At the PBEsol level, a Pt atom occupying a Fe lattice site (next to 4 Co, 6 Fe and 4 Ni) in Co₂Fe₃Ni in P4/mmm (8.33% Pt) shows a near-Fermi-level density of states (DOS, window half-width ≈ 0.4 eV) of 0.941 states/eV per atom, a spin polarization near the Fermi level of -65.19 %, a total spin moment m_s of the cell of 46.83 Bohr magnetons and a maximum spin magnetic moment on a single atom of 2.773 Bohr magnetons. According to r2SCAN+rVV10, GeSb₂Se₂Te₂ in R3m (remark: doubtful) has a m_e* of 0.18 m_e. According to SevenNet-l3i5 (machine-learned potential), an Al atom occupying a Si lattice site in CePd₂Si₂ in I4/mmm (under -1.6% of biaxial strain in the (001) plane, 1 in 10) has a substitutional energy of 0.37 eV. At the PBE level, a neutral Ir vacancy defect in rutile IrO₂ (24-atom cell, Ir-rich) shows an E_f of 2.81 eV. At the PBE level, ordered Si₀.₅Ge₀.₅O₂ in C222₁ (remark: doubtful: it includes the strain energy of another functional's geometry) shows a ΔE_f of -2.09 eV/atom. At the PBEsol level, the (010) surface of monoclinic HfO2 in P21/c (7.7 Å film) (remark: doubtful: the cell's symmetry or starting geometry may have kept it from a lower structure) shows a calculated lowest direct band-gap energy E_dir of 1.995 eV. In experiments on bulk HfO2 (monoclinic, P21/c), the smallest direct gap is 5.61 eV (powder, 300 K, diffuse reflectance). At the PBE level, a neutral native Sn interstitial in CGeSn₂ in P-4m2 (32-atom cell) shows a near-Fermi-level density of states (DOS, window half-width ≈ 0.4 eV) of 0.236 states/eV per atom. At the PBE level, a GeNiPtSi(010) slab in Pmc2₁ (17.7 Å film) (remark: doubtful: it includes the strain energy of another functional's geometry) shows a surface energy per unit area of 1.71 J/m2. At the PBE+D3(BJ) level, BiIn₂SbTe₆ in Cm shows a cell length a of 19.85 Å, a cell parameter along the b axis of 4.319 Å, a length of lattice vector c of 7.399 Å, a density of 7.003 g/cm3, a mean nearest-neighbour (NN) spacing of 2.983 Å and an angle between the a and c axes of the conventional cell of 97.54 °. According to PET-OMAD-S (machine-learned potential), As₃Br₃Ca₂Si₂ in Cm (remark: without LO-TO splitting) has a top zone-centre optical mode of 402 1/cm. According to HSE06@PBE, a sheet of SiP in C2/m (3 layers) has a calculated VBM–CBM gap of 1.76 eV. As measured, bulk SiP (Cmc21) has a band gap of 1.71 eV. At the r2SCAN0 level, a two-dimensional crystal of Sb₂Se₃ in Pnma (2 layers) shows an ionisation energy of 5.72 eV. As measured, Sb2Se3 (orthorhombic, Pbnm setting, Pnma) has an ionisation energy of 5.13 eV ((100) face, XPS valence band edge and secondary electron cut-off). At the LDA level, a (0001)-cut slab of In (about 14 Å thick, with Ge for the outermost In) shows a workfunction of 4.61 eV. According to PBE0@PBE, a two-dimensional crystal of Bi₃S₂SbTe₄ in Cm (2 layers) (remark: doubtful) has an EA of 3.95 eV. At the PET-OMat-S (machine-learned potential) level, As₂Br₃Ca₂PSi₂ in Cm shows a ΔE_f of -0.70 eV/atom. According to PET-OMAD-S (machine-learned potential), AuIn₂ in Fm-3m has a mean atomic volume of 23.3 A^3/atom. In the lab, AuIn2 (Fm-3m) shows a volume of 22.91 Å³/atom (diffraction). At the LDA level, ordered MoS₀.₅Se₁.₅ in P3m1 shows a calculated maximum gap around the Fermi energy of 0.606 eV and a calculated occupied-unoccupied gap of 0.606 eV. At the WC level, the (010) surface of Hf2TiC3 in Immm (6.8 Å film) shows a workfunction of 3.98 eV. According to r2SCAN+rVV10, a Ca₃S₂Se(11-20) slab in P-6m2 (8.0 Å film) has an EA of 2.20 eV. According to PBE, a neutral Cs vacancy defect (site 3 of 3) in Cl₃CsMn in R3m (30-atom cell) has a total spin moment m_s of the cell of 9 Bohr magnetons and a maximum spin magnetic moment on a single atom of 4.652 Bohr magnetons. At the PBE+D3(BJ) level, a Sb atom occupying a Se lattice site in PtSSe in P2/m (25% Sb) shows a cell length a of 4.872 Å, a cell parameter along the b axis of 3.689 Å, a length of lattice vector c of 6.387 Å, an average bond length at the dopant site (3 nearest neighbors) of 2.656 Å and an atomic volume change ΔΩ/Ω_0 of 2.560 %. At the PBE level, a Mn atom occupying a vanadium lattice site in C₂N₃Nb₄V in P-6m2 (1 in 4) shows a cell length a of 2.957 Å, a length of lattice vector c of 14.10 Å, an average bond length at the dopant site (6 nearest neighbors) of 2.123 Å and an atomic volume change ΔΩ/Ω_0 of -0.617 %. At the r2SCAN level, HfN₂Nb in P-6m2 shows a near-Fermi-level density of states (DOS, window half-width ≈ 0.4 eV) of 0.357 states/eV per atom. At the PBE level, W2TaMo in Ama2 shows a mean atomic volume of 16.9 A^3/atom.